r²SCAN run on TiGeO₄ [I4̄m2] finished: static relative permittivity = 16.4
r²SCAN run on PrBa₂SbO₆ [R3̄] finished: static relative permittivity = 22.2 [observed: PrBa2SbO6 (Fm-3m): static permittivity = 14.21 (at 1 MHz)]
r²SCAN run on GaPO₂S₂ [C2] finished: static relative permittivity = 6.5
r²SCAN run on ZrLa₂S₅ [Pnma] finished: static relative permittivity = 21.1
r²SCAN and HSE06 run on CuBi₂O₄ [I4cm] finished: static relative permittivity = 12.3 [observed: CuBi2O4 (P4/ncc): static permittivity = 18 (single crystal, in the basal plane, parallel-plate capacitance)]
r²SCAN run on chalcopyrite GaAgS₂ [I4̄2d] finished: static relative permittivity = 9.0 [observed: static permittivity = 8.37 (chalcopyrite)]
r²SCAN and r²SCAN+rVV10 run on BiCaBS₄ [C2/m] finished: static relative permittivity = 26.8
r²SCAN and r²SCAN+rVV10 run on ZnSr₂As₂ [Ibam] finished: static relative permittivity = 17.7
r²SCAN run on IrAuS₂ [R3̄m] finished: static relative permittivity = 11.1
r²SCAN run on Ir₅Ta₄Sb₅ [I4̄] finished: static relative permittivity = 22.2
r²SCAN+U and HSE06 run on GdCu3Fe4O12 [Im-3] finished: static relative permittivity = 24.8
r²SCAN run on GeSiON₂ [Cm] finished: static relative permittivity = 6.5